Simulation summary

| crystal | symmetry | case | experimental value | theory | remark | result |
|---|---|---|---|---|---|---|
| Sr₃B₂O₆ | R3̄c | - | - | an optimally tuned hybrid (PBE-based) | - | tuned share of exact exchange at short range 32.9 %; spread of the Wannier function that it's tuned on 1.08 Å² |
| ordered MgSiAs₁.₅P₀.₅ | C2 | arsenic-site germanium (GeAs) | - | the study of a defect (r2SCAN, along one configuration coordinate) | - | width of the defect's emission band at half its height, at 300 K 0.26 eV; defect's Huang-Rhys factor 6.2 |
| Cu₄Ce₂SrGe₄ | Immm | - | - | r2SCAN+rVV10 | - | volume 19.6 Å³ per atom |
| Ta₁₆Sc₁₅TlO₆₄ | C2 | - | - | DFT-r2SCAN | - | volume 11.7 Å³ per atom |
| V₃B₂ | P4/mbm | nonmagnetic calculation | V3B2 (P4/mbm): density 5.83 g/cm³ (X-ray) | DFT-r2SCAN | - | density 5.93 g/cm³; cohesive energy 6.08 eV/atom; states at Fermi level 0.31 per eV per atom |
| Ga₃Nb₂Hf₃ | P6₃/mcm | - | - | r2SCAN, quasi-harmonic to first order | - | thermal expansion along c at 300 K by r2SCAN 6.2 10⁻⁶/K |
| MgTi3Co4 | R-3m | (0001) surface | - | PET-MAD | - | adsorption energy of whole N2 by a learned potential, which relaxed the structures -0.67 eV |
| Zr₂HfN₃ | P3̄m1 | anion: N | - | DFT-r2SCAN | - | energy of hydrolysis to NH3 -1.65 eV per H₂O |
| Ta₂CF₂ | P3̄m1 | - | - | DFT-r2SCAN | - | net magnetic moment 0.00 μB per atom |
| Ba3Ir2O7 | I4/mmm | (001) surface | - | DFT-r2SCAN | - | adsorption energy of H by r2SCAN 0.017 eV; adsorption energy of CO by r2SCAN -0.29 eV; adsorption energy of H less that of CO by r2SCAN 0.31 eV |
| Al₃₁AuO₄₈ | R3 | - | - | DFT-r2SCAN | the magnetic order is undecided | net magnetic moment 0.03 μB per atom |
| Mg4O3(OH)2 | P-3m1 | - | - | r2SCAN+rVV10 | - | shear modulus 80 GPa; Young's modulus 191 GPa |
| AuCu3-type In₃Y | Pm3̄m | - | - | DFT-PBEsol | - | formation energy -0.49 eV per atom |
| Ga₂MgSiN₄ | I4̄2m | - | - | r2SCAN+U, scaled to measurement | - | energy of Mn²⁺'s emission from r2SCAN+U 1.99 eV |
| (0001) C40 VSi₂ surface | P6₄22 | - | VSi2 (P6222): work function 3.2 eV (298 K) | DFT-r2SCAN | - | work function 4.05 eV |
| Al₁₇O₂₁N₃ | P1 | aluminum-site chromium (CrAl) | - | the study of a defect (r2SCAN, along one configuration coordinate) | - | width of the defect's emission band at half its height, at 300 K 0.74 eV; defect's Huang-Rhys factor 10.9 |
| ordered In₀.₅Ga₁.₅O₃ | Cm | - | - | a learned potential, on slabs that it relaxed and DFT didn't | - | mean surface energy of the equilibrium shape, from slabs that a learned potential relaxed and DFT didn't 1.28 J/m²; share of the equilibrium shape on its main form of face, from slabs that a learned potential relaxed and DFT didn't 29 %; flatness of the equilibrium shape, from slabs that a learned potential relaxed and DFT didn't 1.21; elongation of the equilibrium shape, from slabs that a learned potential relaxed and DFT didn't 1.13; sphericity of the equilibrium shape, from slabs that a learned potential relaxed and DFT didn't 0.91 |
| tetragonal Y₂Ge₂O₇ | - | ion: Li, by: interstitial, directions: 1 | - | a search for hops corrected in HSE06 (with a learned potential, which alone relaxed some or all structures) | - | migration barrier for interstitial Li along the easiest path, by HSE06 1.154 eV |
| Er3Au4Al4 | Immm | - | - | DFT-r2SCAN | - | formation energy -0.84 eV per atom |
| Ti3GeO7 | P21/m | - | - | DFT-r2SCAN | - | net magnetic moment 0.00 μB per atom |
| GaNiHf₄ | P4/mcc | - | - | DFT-PBEsol | - | net magnetic moment 0.00 μB per atom |
| ordered Ag₂Hg₀.₁₂₅Zn₀.₈₇₅SiSe₄ | I4̄ | - | - | r2SCANh | - | formation energy -0.50 eV per atom |
| Ni₂B | I4/mcm | interstitial sulfur (Sᵢ) | - | DFT-r2SCAN | - | binding energy of one added S atom -4.61 eV; volume that one added S atom takes up 19.1 Å³; change of the cell's net moment with one S atom added 0.00 μB |
| BiNbO4 | Pnna | - | - | r2SCAN+rVV10 | with most of the surface rearranged | elongation of the equilibrium shape 1.03; flatness of the equilibrium shape 1; share of the equilibrium shape on its main form of face 53 %; mean surface energy of the equilibrium shape 0.91 J/m²; formation energy of a 5 nm particle -2.253 eV per atom; sphericity of the equilibrium shape 0.93 |
| AlSe | R3m | - | - | r2SCAN+rVV10 | - | bulk modulus 31 GPa |
| Ca8Al8O19 | Cm | - | - | the study of doping limits (r2SCAN, against HSE06's band edges) | - | n-type doping limit below the conduction-band bottom 0.90 eV; p-type doping limit above the valence-band top 2.29 eV |
| VUCsO₆ | P2₁/c | - | volume 17.31 Å³/atom (diffraction) | r2SCAN+rVV10 | - | volume 17.1 Å³ per atom |
| Cu₂SrO₄ | I4₁/a | - | - | DFT-PBEsol | - | shear modulus 45 GPa; Young's modulus 120 GPa |
| BiAuSb | C2 | - | - | DFT-HSE06 | - | theoretical band gap 0.00 eV |
| (011̄1) Zr₆N surface | P3̄m1 | - | - | DFT-r2SCAN | - | surface energy 1.79 J/m² |
| Hf₅ScN₄ | C2/m | - | - | DFT-r2SCAN | - | elongation of the equilibrium shape 1.01; flatness of the equilibrium shape 1.033; share of the equilibrium shape on its main form of face 59 %; mean surface energy of the equilibrium shape 1.77 J/m²; formation energy of a 5 nm particle -1.369 eV per atom; sphericity of the equilibrium shape 0.84 |
| (0 1 0) ZnTi₂N surface | Cmcm | - | - | r2SCAN+rVV10 | - | work function 4.77 eV |